DFT results

crystal & space group & case & measured & method & remark & result \\
\hline
manganese metasilicate (MnSiO$_{3}$) & P2$_{1}$/c, #14 & - & - & PBE+D3 & D3 may have made this false & spin moment of Mn 4.06 μB \\
rock-salt MnO & Fm-3m & - & ordered moment = 5 μB (for Mn, neutron diffraction) & DFT-LDA & - & spin moment of Mn 3.84 μB \\
MnPb$_{2}$O$_{4}$ & P-42$_{1}$c, #114 & - & - & BEEF-vdW & - & spin moment of Mn 2.45 μB \\
barium manganese arsenide (BaMn$_{2}$As$_{2}$) & I4/mmm, #139 & - & ordered moment = 3.9 μB (ThCr2Si2 type, for Mn) & r²SCAN+rVV10 & - & spin moment of Mn 3.90 μB \\
MnRu$_{2}$Ge & Fm-3m, #225 & - & ordered moment = 3.8 μB (for Mn, neutron diffraction) & BLYP & - & spin moment of Mn 3.07 μB \\
L10 platinum manganese & - & - & ordered moment = 4.3 μB (tetragonal, for Mn, 290 K) & rev-vdW-DF2 & - & spin moment of Mn 3.61 μB \\
spinel MnFe2O4 & Fd-3m & - & ordered moment = 4.6 μB (spinel, for Mn, 4.2 K, tetrahedral A-site average, about 81% Mn, rest Fe, neutron diffraction), ordered moment = 4.6 μB (spinel, powder, for Fe, 4.2 K, mean over octahedral B site, mostly Fe, some Mn, neutron diffraction) & rVV10 & - & spin moment of Mn 2.96 μB; spin moment of Fe 3.56 μB \\
pyrophanite (MnTiO3) & R-3 & on the r2SCAN+U structure & ordered moment = 4.55 μB (for Mn, at 4.2 K, by neutron diffraction) & r²SCAN with its own U and V & - & spin moment of Mn 4.24 μB \\
terbium manganite (TbMnO$_{3}$) & Pnma, #62 & - & ordered moment = 3.9 μB (single crystal, for Mn, 15 K, neutron diffraction) & RPBE & 4f moments left out & spin moment of Mn 3.08 μB \\
pyrite-type MnTe2 & Pa-3 & - & ordered moment = 4.28 μB (for Mn, 4 K, neutron diffraction) & vdW-DF3-opt2 & - & spin moment of Mn 2.76 μB \\
α-MnAs & P63/mmc & - & ordered moment = 2.7 μB (NiAs type, powder, for Mn, 293 K, magnetic form factor extrapolated to zero scattering vector, neutron diffraction), ordered moment = 0.23 μB (NiAs type, for As, antiparallel to Mn moment, ferromagnetic state, neutron diffraction) & r²SCAN+rVV10 & - & spin moment of Mn 3.68 μB; spin moment of As 0.17 μB \\
Heusler GaMnRu$_{2}$ & Fm-3m, #225 & - & - & B3LYP & - & spin moment of Mn 3.49 μB \\
Nowotny chimney-ladder Mn$_{15}$Si$_{26}$ & - & - & - & vdW-DF-cx & - & spin moment of Mn 0.00 μB \\
half-Heusler NiMnSb & F-43m, #216 & - & ordered moment = 3.85 μB (for Mn, XMCD sum rules), ordered moment = 0.19 μB (for Ni, 15 K, polarized neutron scattering) & optB86b-vdW & - & spin moment of Mn 3.59 μB; spin moment of Ni 0.29 μB \\
half-Heusler SnIrMn & - & - & - & r2SCAN meta-GGA & - & spin moment of Mn 3.91 μB \\
Bi2MnTe4 & R-3m & - & ordered moment = 4.04 μB (for Mn, 10 K, neutron powder diffraction) & r²SCAN+D4 & - & spin moment of Mn 4.48 μB \\
rutile manganese(II) fluoride & P4$_{2}$/mnm, #136 & - & ordered moment = 5 μB (rutile, for Mn) & revPBE+D3 & D3 may have made this false & spin moment of Mn 4.17 μB \\
Al$_{2}$Mn$_{3}$Si$_{3}$O$_{12}$ & Ia-3d, #230 & - & - & r²SCAN+U & - & spin moment of Mn 4.36 μB \\
chalcopyrite manganese germanium diphosphide & - & - & - & AM05 & - & spin moment of Mn 3.17 μB \\
MnBr2 & P-3m1 & - & ordered moment = 5 μB (trigonal, for Mn, 1.35 K) & r²SCAN+U+rVV10 & - & spin moment of Mn 4.57 μB \\
Mn$_{3}$Sm$_{2}$Sb$_{4}$S$_{12}$ & C2/m, #12 & - & - & revTPSS & 4f moments left out & spin moment of Mn 4.09 μB \\
Mn$_{3}$B$_{4}$ & Immm, #71 & - & ordered moment = 2.92 μB (powder, for Mn, Mn at 2(c) site, neutron diffraction) & DFT (PBE) & - & spin moment of Mn 1.66 μB \\
iseite (Mo$_{3}$Mn$_{2}$O$_{8}$) & - & - & ordered moment = 4.2 μB (for Mn, 2 K, neutron powder diffraction) & PBE+U & it relaxed far from the starting structure & spin moment of Mn 4.25 μB; spin moment of Mo 1.13 μB \\
Nb$_{2}$Mn$_{4}$O$_{9}$ & P-3c1, #165 & - & ordered moment = 5 μB (ordered corundum, for Mn) & DFT-LDA & - & spin moment of Mn 3.66 μB \\